Computed values

[MACE-MPA-0 (machine-learned potential)] Ba2PbHfO6 in P4/mmm, tetragonal: elastic constant C44 = 64.52 GPa
[PBE] InSb, at 2 GPa: lattice constant a = 6.534 Å, density = 5.633 g/cm³, mean distance to the nearest neighbour = 2.829 Å, shortest distance from In to its first shell of neighbours = 2.829 Å, longest distance from In to its first shell of neighbours = 2.829 Å, change in volume = -4.722 %; vs experiment: InSb (F-43m) at ambient pressure: a = 6.479 Å (298 K), density = 5.77 g/cm³ (300 K)
[GW (G0W0 from PBE)] BaSrO2 in P4/mmm, tetragonal, at 6 GPa: calculated band gap = 3.30 eV
[r2SCAN] NiFe in P4/nmm, tetragonal, +2% (110) biaxial strain, out-of-plane dimension fixed: net magnetic moment = 1.73 μB/atom; vs experiment: unstrained Fe0.5Ni0.5 (alloy, Fm-3m): saturation moment per atom = 1.56 μB (single crystal, 300 K, disordered, volume magnetization)
[PBEsol] NaMnAs in P4/nmm, tetragonal, +2.4% (110) biaxial strain: largest spin moment on one atom = 3.376 μB, energy relative to the unstrained cell = 5.491 meV/atom, mean in-plane stress, positive in tension = 1.896 GPa; vs experiment: unstrained NaMnAs (P4/nmm): ordered moment = 4.01 μB (for Mn, at 14 K, by neutron diffraction)
[HSE06] ScNiP in F-43m, cubic: calculated band gap = 0.89 eV
[SevenNet-0 (machine-learned potential)] BaSrTa2O6 in Fm-3m, cubic: volume = 13.8 Å³/atom
[AM05] Ga2AlAs3 in I-4m2, tetragonal: mean electron effective mass = 0.06 m_e
[PBEsol] Ni4GeSi3 in Pm, monoclinic, [001]–[100] shear strain: +3.6%: density of states within about 0.2 eV of the Fermi level = 0.277 states/eV per atom, energy relative to the unstrained cell = 6.741 meV/atom, shear stress = 4.928 GPa
[PBE] Li2PdI6 in I4/mmm, tetragonal, at 1.5 GPa: lattice constant a = 8.312 Å, lattice constant c = 8.784 Å, density = 4.825 g/cm³, mean distance to the nearest neighbour = 2.910 Å, shortest distance from I to its first shell of neighbours = 2.690 Å, longest distance from I to its first shell of neighbours = 3.401 Å
[PBEsol] Ga2AlN3 in P3m1, trigonal: lattice constant a = 3.158 Å, lattice constant c = 15.37 Å, density = 5.215 g/cm³, mean distance to the nearest neighbour = 1.920 Å, shortest distance from Al to its first shell of neighbours = 1.896 Å, longest distance from Al to its first shell of neighbours = 1.914 Å
[LAK] BaSrZrTiO6 in Pmm2, orthorhombic (remark: doubtful: the result may have an error that comes from the set-up or the analysis): mean electron effective mass = 0.72 m_e
[PBE] trigonal Cs3Sb2Cl9 in P321, trigonal, -2.25% (11-20) biaxial strain, out-of-plane dimension fixed: hole mass (harmonic mean over directions) = 0.928 m_e, energy relative to the unstrained cell = 3.387 meV/atom, mean in-plane stress, positive in tension = -0.597 GPa
[LDA] CsPbI3 in Pnma, orthorhombic: density = 5.812 g/cm³, mean distance to the nearest neighbour = 3.253 Å, lattice constant a = 10.17 Å, lattice constant b = 4.691 Å, lattice constant c = 17.26 Å, mean distance from the I site to its first shell of neighbours = 3.192 Å; vs experiment: a = 10.455, b = 4.801, c = 17.773 Å (powder X-ray diffraction, on the paper's own axes)
[r2SCAN] Ba2VRuO6 in P4/mmm, tetragonal, [100]–[001] shear strain: +2.4% (remark: doubtful): net magnetic moment = 0.20 μB/atom
[PBE] MoAl in Cmmm, orthorhombic: density of states within about 0.2 eV of the Fermi level = 0.567 states/eV per atom, mean Fermi velocity = 6.615 10⁵ m/s
[PBE] SrCo3O4 in Pm-3m, cubic: largest spin moment on one atom = 2.536 μB, shear modulus (Hill average) = 26.69 GPa, Young's modulus (Hill average) = 75.24 GPa, elastic constant C11 = 183.2 GPa, elastic constant C12 = 116.3 GPa, elastic constant C44 = 22.94 GPa
[r2SCAN] MoPAs in Cmc21, orthorhombic, uniaxial [100] strain of +2.4%: calculated band gap = 0.00 eV
[SevenNet-l3i5 (machine-learned potential)] α-BiFeO3, +0.5% (0001) biaxial strain: energy relative to the unstrained cell = 0.514 meV/atom, mean in-plane stress, positive in tension = 1.289 GPa
[PBE] YLuAl2O6 in P-3m1, trigonal, -0.8% (10-10) biaxial strain: volume = 11.7 Å³/atom
[PBEsol] Ag4HfS4 in I-42m, tetragonal: hole mass (harmonic mean over directions) = 1.947 m_e
[PBE] HfTi3Si2Ge2 in Pm, monoclinic, uniaxial [100] strain of +2%: density of states within about 0.2 eV of the Fermi level = 0.302 states/eV per atom, energy relative to the unstrained cell = 4.662 meV/atom, uniaxial stress, positive in tension = 4.507 GPa
[rVV10] AlBN2 in P3m1, trigonal: volume = 11.4 Å³/atom
[r2SCAN] Ni6BGa2 in P-62m, hexagonal, keeping the Ni6BSi2 lattice: density of states at the Fermi level = 0.630 states/eV per atom
[MS2] HfGeSi in F222: density of states within about 0.2 eV of the Fermi level = 0.307 states/eV per atom
[PET-MAD-S 1.6 (machine-learned potential)] AuCuSn2 in P-3m1: bulk modulus = 82 GPa
[PBEsol] TiTaNb2Co8 in R3m, rhombohedral: volume = 12.1 Å³/atom
[PBEsol] δ-TaN in Fm-3m, cubic: density = 15.47 g/cm³, mean distance to the nearest neighbour = 2.187 Å, lattice constant a = 4.374 Å, mean distance from the Ta site to its 6 nearest neighbours = 2.187 Å; vs experiment: density = 15.6 g/cm³ (δ, fcc), a = 4.33 Å (powder)
[PBE] Ti4Co5Ni in P4/mmm, +2.4% uniaxial strain along [100], other dimensions held (remark: doubtful: the run may have ended in a false, metastable or unconverged electronic or spin state): density of states within about 0.2 eV of the Fermi level = 1.286 states/eV per atom, spin polarisation near the Fermi level = -25.00 %, largest spin moment on one atom = 0.758 μB, energy relative to the unstrained cell = 11.29 meV/atom, uniaxial stress, positive in tension = 5.006 GPa
[SCAN] MgCdZnO3 in Cm, monoclinic: mean electron effective mass = 0.22 m_e
[r2SCAN] CoNiSi4 in Fd-3m: formation energy = -0.43 eV/atom
[GW (G0W0 from PBEsol)] BaTiO2S in Pm, monoclinic, uniaxial [010] strain of -0.8%: calculated smallest direct gap = 3.449 eV